When Ti2TeO6 (C2) is calculated with DD-r2SCANH with spin-orbit coupling, the theoretical band gap is 3.0 eV. We ran r2SCAN+rVV10 on KBF4Xe2 (I-4) (spin-restricted) and found that its theoretical band gap is 6.7 eV. When Nb3CsO8 (P21/m) is calculated with HSE06 hybrid DFT, the theoretical band gap is 4.9 eV. We ran HSE06 hybrid DFT on Th2BaO5 (P21/c) (spin-restricted) and found that its theoretical band gap is 5.0 eV. When delafossite AgAlO2 (R-3m) is calculated with HSE06 hybrid DFT, the theoretical band gap is 2.8 eV. Experiment gives it an optical gap of 3.6 eV (powder, diffuse reflectance). We ran HSE06 hybrid DFT on GaAgTe2 (Pna21) and found that its theoretical band gap is 1.3 eV. Measurements on GaAgTe2 (I-42d) find a band gap of 1.32 eV. When GaCd2AsS2 (Pmn21) is calculated with HSE06 hybrid DFT, the theoretical band gap is 1.2 eV. We ran HSE06 hybrid DFT on CuPt-ordered Ga2AsP and found that its theoretical band gap is 1.9 eV. In experiments on Ga2AsP (alloy, F-43m), the band gap is 2.0 eV (300 K). We ran r2SCAN meta-GGA on HfAl2Ge (I4/mmm) and found that its theoretical band gap is 0.0 eV. When MgAg2SiTe4 (I-42m) is calculated with HSE06 hybrid DFT, the theoretical band gap is 1.4 eV. We ran HSE06 hybrid DFT on InMg2LiS4 (P2/m) and found that its theoretical band gap is 1.2 eV. When Ta2O5 (C2) is calculated with HSE06 hybrid DFT, the theoretical band gap is 3.8 eV. When Ta2O5 (phase not stated) is measured, the band gap is 3.9 eV. We ran r2SCAN meta-GGA on Zr3Nb13 (Pm-3m) and found that its theoretical band gap is 0.0 eV. When SrCaScInTe4 (P2/m) is calculated with HSE06 hybrid DFT, the theoretical band gap is 1.1 eV. We ran r2SCAN meta-GGA on Ag2Mg5Sb4 (P-42m) and found that its theoretical band gap is 0.8 eV. We ran HSE06 hybrid DFT on Si2ON2 (Imm2) and found that its theoretical band gap is 6.4 eV.